- NbMn4P2 in P42/mnm, (100) surface, 10.0 Å film: PBEsol+DMFT maximum long-time d-shell magnetic moment in the paramagnetic phase 3.353 μ_B, largest instantaneous d-shell magnetic moment 3.557 μ_B
- Nb2CuC MAX phase: PET-OMat-S (machine-learned potential) volume 14.2 Å³/atom
- LaRhGa in P63/mmc, neutral La vacancy, 24-atom cell: AM05 (remark: doubtful: the average over energy may be far from the value at the Fermi level itself, and can even change the other way) mean density of states in a window of roughly ±0.4 eV centred on EF 0.706 states/eV per atom
- tetragonal SrCa2LaIr in P4/mmm, neutral Ca-on-Sr antisite defect, 30-atom cell: r²SCAN mean density of states in a window of roughly ±0.4 eV centred on EF 0.695 states/eV per atom
- PtPd8Sn2, (001) film, about 12 Å thick (on the ordered crystal's own axes), with Cu for the outermost Pd: HSE calculated band-gap energy 0.00 eV
- NbAu2 in P6/mmm, (10-10) surface, 16.0 Å film: DFT-LDA calculated band-gap energy 0.00 eV
- tetragonal Ti2FeRh5B2 in P4/mbm, Cu on the Rh site (14-fold site), 1 in 20: r²SCAN mean density of states in a window of roughly ±0.4 eV centred on EF 0.627 states/eV per atom, spin polarization P close to the Fermi level -3.06 %, total spin moment ms of the cell 20.71 μ_B, maximum site-projected spin moment 3.386 μ_B
- rhombohedral Co3PdNi in R3m, Fe on the Co site (next to 9 Co and 3 Ni), 4.76% Fe: r²SCAN mean density of states in a window of roughly ±0.4 eV centred on EF 0.919 states/eV per atom, spin polarization P close to the Fermi level -68.23 %, maximum site-projected spin moment 3.124 μ_B
- cubic VRu2Zn in Fm-3m, neutral Ru-on-Zn antisite defect, 32-atom cell: r²SCAN mean density of states in a window of roughly ±0.4 eV centred on EF 0.663 states/eV per atom, spin polarization P close to the Fermi level -0.63 %, total spin moment ms of the cell 2.854 μ_B, maximum site-projected spin moment 1.239 μ_B
- (10-10)-oriented hexagonal Ta2RuN3 surface in P-62m, 17.7 Å film: r2SCAN+SOC mean density of states in a window of roughly ±0.2 eV centred on EF 0.503 states/eV per atom
- tetragonal MgBeSi2P4 in I-4, Sb on the Si site (site 2 of 2), 1 in 10: r²SCAN a-axis length 5.404 Å, lattice constant c 10.47 Å, mean dopant-site bond length (CN = 4) 2.592 Å, change in average atomic volume 2.103 %
- orthorhombic Mo2Pd10CuAg3 in Amm2: GGA-PBEsol (remark: doubtful: it relaxed to a cell whose proportions differ from the given one's by over 8%) calculated band-gap energy 0.00 eV
- orthorhombic CsRbPdSe2 in Imm2: GGA-PBEsol volume 30.0 Å³/atom
- monoclinic Nb3Rh7 in C2/m: GGA-PBEsol (remark: without LO-TO splitting) highest-frequency Γ mode without LO–TO splitting 240 cm⁻¹
- Ni8Te in I4/mmm, (001) surface, 7.2 Å film: DFT-LDA mean density of states in a window of roughly ±0.2 eV centred on EF 1.625 states/eV per atom, spin polarization P close to the Fermi level -57.55 %, maximum site-projected spin moment 0.437 μ_B
- (001)-oriented orthorhombic Nb2Mo3Si10 surface in Fmmm, 11.4 Å film: GGA-PBEsol mean density of states in a window of roughly ±0.2 eV centred on EF 0.411 states/eV per atom
- Hf4Se in I-42d, (100) surface, 16.5 Å film: HSEsol work function φ 3.18 eV
- molybdic oxide-II, Ag on the Mo site, 1 in 8: GW (G₀W₀@r2SCAN) calculated maximum bandgap in the neighbourhood of the Fermi energy 1.598 eV, calculated electronic gap between occupied and empty levels 1.598 eV [observed: undoped MoO3 (orthorhombic alpha-MoO3, Pnma): band gap = 3.2 eV]
- tetragonal Ca2Au3InGa4 in P-4m2, neutral Ca-on-Au antisite defect (5-fold site), 30-atom cell, from the pure elements: GGA-PBEsol formation energy E_f 2.04 eV
- (100)-oriented monoclinic Y3Sc7 surface in C2/m, 8.3 Å film: GGA-PBEsol mean density of states in a window of roughly ±0.2 eV centred on EF 2.020 states/eV per atom
- (11-20)-oriented trigonal SrZn2F6 surface in P-31m, 5.3 Å film: r2SCAN+D3(BJ)-ATM calculated minimum direct energy gap 5.412 eV
- (010)-oriented orthorhombic CuZn3Ga surface in Cmcm, 11.5 Å film: HSE (remark: doubtful: it includes the strain energy of another functional's geometry) surface energy γ 0.95 J/m2
- triclinic CuWO4 in P-1, Ta substituting for W, 1 in 4: GGA-PBEsol (remark: not the ground state; doubtful: two programs disagree under PBEsol) total spin moment ms of the cell 2.902 μ_B
- (110)-oriented tetragonal Ga2SnTe surface in I-42d, 13.1 Å film: DFT-LDA (remark: doubtful: it includes the strain energy of another functional's geometry) surface energy γ 0.59 J/m2